Calculated properties

| compound | symmetry | case | functional | remark | result | observed |
|---|---|---|---|---|---|---|
| Nb₃Ni₂AgAl₁₅ intermetallic | No. 8 | - | GAM | - | density of states N(E) averaged over approximately E_F ± 0.4 eV 0.441 states/eV per atom | - |
| VSn₂S₄Se₂ | No. 8 | alternating spin-up and spin-down (010) planes | r²SCAN+D3(BJ) | - | net magnetization 0.00 Bohr magnetons per atom | - |
| orthorhombic WP | - | - | PBEsol | - | bulk modulus 243 GPa | - |
| MoCu5 | P-62m | - | SevenNet-l3i5 (machine-learned potential) | - | volume per atom 12.6 Å³ per atom | - |
| Cs₃SO₄H | No. 215 | - | r²SCAN+rVV10 | - | effective mass of electrons 0.52 m₀ | - |
| ScInS₂ (scandium indium sulfide) | No. 194 | - | LDA | doubtful: it includes the strain energy of another functional's geometry | formation energy per atom -1.41 eV per atom | - |
| InTe (indium telluride) | No. 225 | +2% [110] uniaxial strain, lateral dimensions fixed | r2SCAN | - | density of states N(E) averaged over approximately E_F ± 0.2 eV 0.490 states/eV per atom; mean Fermi velocity ⟨v_F⟩ 9.236 10⁵ m/s; energy relative to the unstrained structure 2.418 meV atom⁻¹; σ (uniaxial, tension positive) 1.204 GPa | - |
| Cu₂ZnSnS₄ (copper zinc tin sulfide) | No. 82 | 8 GPa | PBEsol | - | hole conductivity effective mass (directional harmonic mean) 0.234 m₀ | - |
| H₃PSe₄ | No. 8 | - | GLLB-SC | doubtful | effective mass of electrons 1.35 m₀ | - |
| NbW₃S₅Te₃ | No. 156 | biaxially strained by +1.5% in the (0001) plane | rev-vdW-DF2 | - | volume per atom 21.3 Å³ per atom | - |
| AlBiO₃ (aluminum bismuth oxide) | No. 12 | biaxially strained by +2% in the (001) plane | r2SCAN | - | first-shell Al bond distance (max.) 2.010 Å; out-of-plane strain normal to (001) -1.776 % | - |
| Ta4Ru2NiPdSn4 | I-4 | - | r²SCAN+rVV10 | - | hole conductivity effective mass (directional harmonic mean) 0.548 m₀ | - |
| Rb₂TiBr₅ (rubidium titanium bromide) | No. 123 | - | rMS-RPBEl | - | theoretical bandgap energy 0.00 eV | - |
| D019 Fe₃Ge | No. 194 | biaxially strained by -1.2% in the (0001) plane | SevenNet-0 (machine-learned potential) | - | energy relative to the unstrained structure 2.968 meV atom⁻¹; average in-plane stress (σ_xx + σ_yy)/2 (tensile > 0) -3.473 GPa | - |
| LiVRhTl | F-43m | - | HSE06 | - | effective mass of electrons 4.77 m₀ | - |
| C₈H₂F₄O₄ | No. 12 | 4.5 GPa | HSE06+D3 | - | theoretical minimum direct band gap 5.308 eV; hole conductivity effective mass (directional harmonic mean) 3.946 m₀ | - |
| MgAg2SnSe4 | I-42m | +1.5% biaxial strain in the (110) plane | HSE06 | - | a-axis lattice constant 5.948 Å; cell length c 12.68 Å; density 4.998 g/cc; average nearest-neighbor distance 2.593 Å; d_min(Se–first shell) 2.554 Å; first-shell Se bond distance (max.) 2.686 Å | - |
| Zr₂TiGe₆ (zirconium titanium germanide) | No. 21 | - | r2SCAN | - | density of states N(E) averaged over approximately E_F ± 0.2 eV 0.411 states/eV per atom; modulus of rigidity (Hill average) 91.82 GPa; Hill Young's modulus E_H 219.9 GPa; ν_VRH 0.197; longitudinal sound speed in the polycrystalline material 5.870 km/s; transverse sound velocity v_t of the polycrystalline aggregate 3.604 km/s | - |
| La4SnPTe2 | P2/m | - | PBEsol | - | formation energy per atom -1.41 eV per atom | - |
| ZnCN₂ | No. 166 | - | TM | - | effective mass of electrons 0.70 m₀ | - |
| In₂TaNbO₈ (indium tantalum niobium oxide) | No. 3 | biaxially strained by -2.4% in the (010) plane | PBEsol | - | theoretical bandgap energy 3.47 eV | - |
| Ta3Sb | Pm-3n | - | r2SCAN | - | volume per atom 18.3 Å³ per atom | volume = 18.24 Å³/atom (diffraction) |
| La₂Sc₄As₂S | No. 8 | biaxially strained by -2.4% in the (001) plane | rMS-RPBEl | - | density of states N(E) averaged over approximately E_F ± 0.2 eV 0.863 states/eV per atom | - |
| Mn₈Ge (manganese germanide) | No. 139 | - | PBEsol | without LO-TO splitting | top zone-centre optical mode 328 cm-1 | - |